1. hexagonal ScTiRh (space group P-62m, #189): PBEsol mean atomic volume 17.5 Å3/atom
2. wurtzite CdSe, biaxially strained by -1% in the (11-20) plane: r2SCAN mean atomic volume 28.7 Å3/atom [experiment: unstrained CdSe (P63mc): volume = 28.05 Å³/atom (diffraction)]
3. monoclinic Sr2SiGeO6 (space group P21, #4): r2SCAN+rVV10 mean atomic volume 14.4 Å3/atom
4. tetragonal AgAuCuPSe4 (space group I-4, #82): SCAN0 mean atomic volume 22.7 Å3/atom
5. monoclinic Mo2S3Se (space group Pm, #6): rVV10 mean atomic volume 19.5 Å3/atom
6. cubic LiRh2Mg (space group Fm-3m, #225): PET-OMat-S (machine-learned potential) mean atomic volume 14.1 Å3/atom
7. In2ZrCl6 (space group P-3m1): SevenNet-l3i5 (machine-learned potential) mean atomic volume 32.5 Å3/atom
8. CuAlSSe (space group Cc): PBEsol mean atomic volume 19.6 Å3/atom